Calculated properties

According to optB88-vdW, InTi2HfC in P4/mmm has an atomic volume of 16.4 A^3/atom.
At the PBEsol0+SOC level, AlScCu2S3Se in P1 shows an atomic volume of 20.0 A^3/atom.
At the SevenNet-l3i5 (machine-learned potential) level, Cu2ZnGeSe4 in I-4 shows an atomic volume of 22.5 A^3/atom. In experiments on Cu2ZnGeSe4 (I-42m), the volume is 21.73 Å³/atom (diffraction).
At the GGA-PBEsol level, Mo2PtRh in Cmmm shows an atomic volume of 14.6 A^3/atom.
At the SevenNet-0 (machine-learned potential) level, NiVBaP2 in I-4m2 shows an atomic volume of 19.3 A^3/atom.
At the SevenNet-0 (machine-learned potential) level, Y2Au2SO3 in Pm (remark: doubtful: it relaxed to a cell whose proportions differ from the given one's by over 8%) shows an atomic volume of 19.2 A^3/atom.
At the HISS level, MgCd2Se3 in Cmc21 (+2% biaxial strain in the (001) plane) shows an atomic volume of 28.3 A^3/atom.
According to GGA-PBEsol, PdV8 in I4/mmm (P = 1.5 GPa) has an atomic volume of 13.0 A^3/atom.
At the GGA-PBEsol level, K2RbCl3 in P-3m1 shows an atomic volume of 31.9 A^3/atom.
At the GGA-PBEsol level, Zr4Ti2O3 in C2/m shows an atomic volume of 14.5 A^3/atom.
According to GFN1-xTB (tight binding), GaO in F-43m has an atomic volume of 16.0 A^3/atom.
At the SevenNet-0 (machine-learned potential) level, lead sesquioxide in P2_1/c (P = 8 GPa) shows an atomic volume of 14.7 A^3/atom. Measurements on Pb2O3 (P21/c) at ambient pressure find a volume of 15.28 Å³/atom (diffraction).
According to r2SCAN meta-GGA, Be2Cd2S3Se in Amm2 (P = 10 GPa) has an atomic volume of 18.0 A^3/atom.
According to GGA-PBEsol, A15 IrMo3 (ε_[111] = +2%, uniaxial) has an atomic volume of 15.2 A^3/atom.
At the DFT-LDA level, ScBC in P6_3/mmc shows an atomic volume of 8.5 A^3/atom.
According to GGA-PBEsol, CdHg4S5 in I-4 has an atomic volume of 25.2 A^3/atom.
According to rigid-ion Morse (force field), TiGe3O8 in P2/m has an atomic volume of 9.7 A^3/atom.
According to optB88-vdW, SrNaAs in F-43m has an atomic volume of 31.1 A^3/atom. As measured, SrNaAs (P-62m) has a volume of 27.04 Å³/atom (diffraction).
According to r2SCAN+D3(BJ), SrSn2N2 in R-3m has an atomic volume of 19.3 A^3/atom.
According to PET-OMAD-S (machine-learned potential), Cu2CaSi2 in Fmmm has an atomic volume of 15.7 A^3/atom. Measurements on Cu2CaSi2 (I4/mmm) find a volume of 16.32 Å³/atom (diffraction).
At the GGA-PBEsol level, AlGaFe in I4mm shows an atomic volume of 12.5 A^3/atom.
At the r2SCAN+D3(BJ) level, Hg3ZnS2Te2 in Pmm2 shows an atomic volume of 28.2 A^3/atom.
At the HSE06 hybrid DFT level, GaAlCu2Se2Te2 in C2 shows an atomic volume of 24.8 A^3/atom.
According to GGA-PBEsol, Ni4GaAl3 in P4/mmm has an atomic volume of 11.8 A^3/atom.
At the r2SCAN meta-GGA level, Au2BaSiSe2Te2 in C2 shows an atomic volume of 30.9 A^3/atom.
According to WC, ordered Mg0.25Zn0.75S in P-43m has an atomic volume of 20.5 A^3/atom.
According to HSE06 hybrid DFT, Sn8Au2NiCo in I4/mmm has an atomic volume of 22.4 A^3/atom.
According to MS0, SrH4O2BrCl in Cm has an atomic volume of 18.4 A^3/atom.
According to SCAN+rVV10, C54-titanium disilicide has an atomic volume of 13.9 A^3/atom. Measurements on it find a volume of 14.14 Å³/atom (diffraction).
According to r2SCAN meta-GGA, MoTa4Ti in C2/m has an atomic volume of 17.4 A^3/atom.
According to r2SCAN meta-GGA, Li4Cs2PSb in Pmm2 has an atomic volume of 28.6 A^3/atom.
At the r2SCAN meta-GGA level, stannite-type CdCu2SiTe4 ((110) biaxial strain, ε = +3%) shows an atomic volume of 29.1 A^3/atom.